Calculated properties

1. Ga4Al3Sb4As3 (space group R3m): r2SCAN meta-GGA atomic volume 26 A^3/atom
2. silver zinc phosphate (space group I-4), biaxial ε∥ = +1.6%, (001) plane: SevenNet-0 (machine-learned potential) atomic volume 15 A^3/atom; vs measured: unstrained AgZnPO4 (P21/c): volume 14.08 Å³/atom (296 K, diffraction)
3. Zn3Mg2STe4 (space group R3m): GGA-PBEsol atomic volume 28 A^3/atom
4. 2H-silver, biaxial ε∥ = +1%, (11-20) plane: PET-OMat-S (machine-learned potential) atomic volume 18 A^3/atom; vs measured: unstrained Ag (P63/mmc): volume 17.81 Å³/atom (diffraction)
5. CsCl-type AlPt: DFT-LDA atomic volume 14 A^3/atom
6. Ca2AuZn6 (space group P-3m1): r2SCAN meta-GGA atomic volume 18 A^3/atom
7. Ga3B4P7 (space group I-4m2): r2SCAN meta-GGA atomic volume 15 A^3/atom
8. Mg2CdZn2Se5 (space group I-4m2): DFT-LDA atomic volume 24 A^3/atom
9. RbCdIrCl6 (space group P312): GGA-PBEsol atomic volume 29 A^3/atom
10. Sr2CaInC (space group P4/mmm): r2SCAN meta-GGA atomic volume 30 A^3/atom
11. SiTeS (space group Ima2): r²SCAN+D3(BJ) atomic volume 30 A^3/atom
12. Sn5SSe3Te (space group R3m): HISS atomic volume 28 A^3/atom
13. Ga7AlAs7Sb (space group R3m): r²SCAN+D3(BJ) atomic volume 23 A^3/atom
14. Cr3Si-type Nb3Sb, at 8 GPa: OFR2 atomic volume 17 A^3/atom; vs measured: Nb3Sb (Pm-3n) at ambient pressure: volume 18.19 Å³/atom (diffraction)
15. MgLaPt2Al2 (space group P-3m1): r²SCAN+rVV10 atomic volume 20 A^3/atom
16. Sc3In2Al2N7 (space group R-3m), biaxial ε∥ = -1%, (0001) plane: PET-OMat-S (machine-learned potential) atomic volume 11 A^3/atom
17. TiCuAl6 (space group Fm-3m): SCAN atomic volume 15 A^3/atom
18. Mn2InGe (space group I4mm): r2SCAN meta-GGA atomic volume 18 A^3/atom
19. BaSrCoPdN (space group Imma): HSE06 hybrid DFT atomic volume 22 A^3/atom
20. full-Heusler Co2FeAl, +0.75% axial strain in the [111] direction: optB88-vdW atomic volume 12 A^3/atom
21. Nb3Ta2Mo4 (space group P-3m1): rev-vdW-DF2 atomic volume 17 A^3/atom
22. cubic BaFeO3 (space group Pm-3m), +2.4% biaxial strain in the (111) plane: GGA-PBEsol atomic volume 12 A^3/atom; vs measured: unstrained BaFeO3 (R3m): volume 13.08 Å³/atom (293 K, diffraction)
23. TiNbN (space group P4/nmm): vdW-DF3-opt2 atomic volume 13 A^3/atom
24. Pd2Cu2InSn (space group I4mm): DFT-LDA atomic volume 16 A^3/atom
25. GeSi3 (space group P3m1): SevenNet-l3i5 (machine-learned potential) atomic volume 21 A^3/atom
26. germanium diselenide (space group I-42d), biaxial ε∥ = -1.5%, (110) plane: r2SCAN meta-GGA atomic volume 28 A^3/atom
27. CsBa2TlI6 (space group R3): PET-MAD-S 1.6 (machine-learned potential) atomic volume 55 A^3/atom
28. Hf5SnSe12 (space group F222): PBE0 atomic volume 26 A^3/atom
29. Nb2Si (space group I4/mcm): r2SCAN meta-GGA atomic volume 16 A^3/atom
30. In2Al2PSb3 (space group R3m), -3% biaxial strain in the (0001) plane: PET-OMat-S (machine-learned potential) atomic volume 29 A^3/atom
31. YSeF (space group Pnma): HSE06 hybrid DFT atomic volume 22 A^3/atom; vs measured: volume 21.28 Å³/atom (diffraction)
32. BeZn2Te3 (space group P3m1): PET-MAD-S 1.6+D3(BJ) (machine-learned potential) atomic volume 26 A^3/atom